First-principles data

[r2SCAN] scandium aluminate (space group R-3c): mean atomic volume = 9.4 Å3/atom [expt.: ScAlO3 (Pnma): volume = 9.30 Å³/atom (293 K, diffraction)]